{"formula": "Ga2CaAs2", "sg": "#166", "xc": "WC", "volume [Å³/atom]": 23}
{"formula": "BaPd2Al", "sg": "P63/mmc", "xc": "mBEEF", "volume [Å³/atom]": 24}
{"formula": "carobbiite (potassium fluoride)", "case": "(111) biaxial strain, ε = -1.6%", "xc": "DFT (PBEsol)", "computed smallest direct gap [eV]": 6.199, "expt.": "unstrained KF (rocksalt, Fm-3m): band gap 10.7 eV"}
{"formula": "TaCaGe", "sg": "#129", "xc": "PET-OMAD-S (machine-learned potential)", "shear modulus (Hill average) [GPa]": 37.86, "Young's modulus (Hill average) [GPa]": 96.59, "elastic constant C11 [GPa]": 121.5, "elastic constant C12 [GPa]": 92.63, "elastic constant C13 [GPa]": 34.21, "elastic constant C33 [GPa]": 102.2}
{"formula": "ordered CsMgP0.5As0.5", "sg": "#99", "xc": "DFT (PBEsol)", "remark": "doubtful", "mean electronic relative permittivity": 7.109, "mean lattice thermal conductivity at 300 K [W/(m K)]": 2.115, "lattice thermal conductivity across the c axis at 300 K [W/(m K)]": 2.779, "lattice thermal conductivity along the c axis at 300 K [W/(m K)]": 0.787, "mean lattice thermal conductivity at 300 K with a single isotope of each element [W/(m K)]": 2.134, "long-wavelength refractive index (mean over directions)": 2.666}
{"formula": "MoCrLa2O8", "sg": "#5", "xc": "DFT (PBEsol)", "lowest optical phonon at the zone centre (negative if imaginary) [cm⁻¹]": -83.88}
{"formula": "TaZrK2O6", "sg": "#225", "xc": "MS2", "formation energy [eV/atom]": -2.7}
{"formula": "CuPdCd2P2", "sg": "#187", "xc": "r2SCAN meta-GGA", "lowest optical phonon at the zone centre (negative if imaginary) [cm⁻¹]": -81.01}
{"formula": "ZnCd2BeSe4", "sg": "#160", "xc": "r2SCAN meta-GGA", "formation energy [eV/atom]": -0.7}
{"formula": "Sb2S2Se", "sg": "#58", "xc": "PET-OMat-S (machine-learned potential)", "shear modulus (Hill average) [GPa]": 15.78, "Young's modulus (Hill average) [GPa]": 39.84, "highest zone-centre vibration of the computed cell [cm⁻¹]": 265.9, "Poisson's ratio (Hill average)": 0.263, "longitudinal speed of sound in a polycrystal [km/s]": 3.345, "transverse speed of sound in a polycrystal [km/s]": 1.898}
{"formula": "Ga2Zr", "sg": "#191", "xc": "r2SCAN meta-GGA", "remark": "without LO-TO splitting", "highest zone-center phonon frequency [cm-1]": 302}
{"formula": "vanadium aluminum carbide MAX phase", "xc": "DFT (PBEsol)", "formation energy [eV/atom]": -0.6, "expt.": "formation enthalpy -188 kJ/mol (give or take 0.037, at 298 K, from a reaction's equilibrium temperature)"}
{"formula": "BeHg2ZnTe4", "sg": "R3m", "xc": "MACE-MPA-0 (machine-learned potential)", "lowest optical phonon at the zone centre (negative if imaginary) [cm⁻¹]": 20.91}
{"formula": "AgB", "sg": "#139", "xc": "HSE06 hybrid DFT", "computed band gap [eV]": 0.0}
{"formula": "AgLiSe", "sg": "#67", "xc": "r2SCAN-L", "computed band gap [eV]": 2.0}
{"formula": "hexagonal chromium disilicide", "case": "at 15 gigapascals", "xc": "GW (G₀W₀@r2SCAN)", "computed smallest direct gap [eV]": 0.902, "expt.": "CrSi2 (P6222) at ambient pressure: smallest direct gap 0.67 eV (optical absorption)"}